Simulation summary

compound; space group; functional; result; expt.
Bi₂Se₂S; Pnma; r²SCAN+rVV10; inverse volume compressibility 33.7 GPa; -
La2Co5Zn5; Pmmm; r²SCAN; "number of electrons in occupied 5d states per La atom 2.9; La 5d-band center vs. E_F (occupied states) -2.52 eV; number of electrons in occupied 4f states per La atom 0.2; La 4f-band center vs. E_F (occupied states) -1.63 eV; number of electrons in occupied 3d states per Co atom 7.8; Co 3d-band center vs. E_F (occupied states) -2.36 eV"; -
Sc₄PdZnAl₂; R3̄m; r²SCAN; "optical absorption per unit volume of a small spherical particle in water between 400 and 700 nm 18 μm²/μm³; optical absorption per unit volume of a small spherical particle in water between 700 and 1350 nm 6.9 μm²/μm³"; -
VRuBi; P4/nmm; HSE; calculated energy gap 0.00 eV; -
LaMg₆In₄; P6̄m2; r²SCAN; "number of electrons in occupied 5d states per La atom 2.2; La 5d-band center vs. E_F (occupied states) -1.94 eV; number of electrons in occupied 4f states per La atom 0.2; La 4f-band center vs. E_F (occupied states) -0.84 eV; number of electrons in occupied 5s states per In atom 1.5; In 5s-band center vs. E_F (occupied states) -5.92 eV"; -
Cs₅OsO₆; C2/m; HSE; largest unsigned sphere-projected magnetic moment among osmium sites 0.44 μB; -
MgCr₂V₂S₈; Imm2; r²SCAN shifted to the HSE06 gap; "refractive index along the a axis at 589 nm 3.09; n_b(589 nm) 3.36; refractive index along the c axis at 589 nm 3.22"; -
W₂Fe₃Pt₄; C2/m; r²SCAN; "electronic density of states N(E_F) with SO coupling 0.40 per eV per atom; binding energy per atom relative to free atoms (SOC included) 5.69 eV atom⁻¹"; -
Cs₂CeSnSe₄; P2/m; r²SCAN+rVV10 shifted to the HSE06 gap; "refractive index (589 nm, nearly ⊥ bc plane) 2.61; index of refraction at 589 nm for light polarized 8° from the c-axis 2.70; n_b(589 nm) 3.11"; -
Rb2ZrO3; Cmcm; r²SCAN; E_f -2.67 eV atom⁻¹; -
Rb₂CuPdF₆; I4/mmm; r²SCAN+U; "first-neighbor distance r(Cu–F) 1.93 Å; first-neighbor distance r(Pd–F) 2.13 Å; first-neighbor distance r(Rb–F) 2.91 Å"; -
NaSnP; P6₃mc; GW (G0W0 from r²SCAN); calculated energy gap 1.36 eV; optical gap 0.95 eV (from a Tauc plot for an indirect gap, at an unstated temperature, by diffuse reflectance)
MgFeRuP2; I-4m2; r²SCAN; B_0 145 GPa; -
La₂Cu₂Au₃; Cmcm; r²SCAN; "plasma frequency 3.41 eV; rms band velocity at the Fermi level 4.00 ×10⁵ m/s; interconnect figure of merit ρλ 18.0 ×10⁻¹⁶ Ω m²; minimum plasma energy ħω_p 2.92 eV; largest principal plasma frequency 3.72 eV; ρ_0λ along the best axis 15.3 ×10⁻¹⁶ Ω m²"; -
LaMg₁₁Ni; C2/m; r²SCAN; "R at λ = 450 nm 68 %; R at λ = 550 nm 72 %; R at λ = 633 nm 74 %; R at λ = 650 nm 74 %"; -
Au₂F; C2; r²SCAN; "plasma frequency 5.21 eV; rms band velocity at the Fermi level 7.86 ×10⁵ m/s; interconnect figure of merit ρλ 17.3 ×10⁻¹⁶ Ω m²; minimum plasma energy ħω_p 2.53 eV; largest principal plasma frequency 6.32 eV; ρ_0λ along the best axis 12.3 ×10⁻¹⁶ Ω m²"; -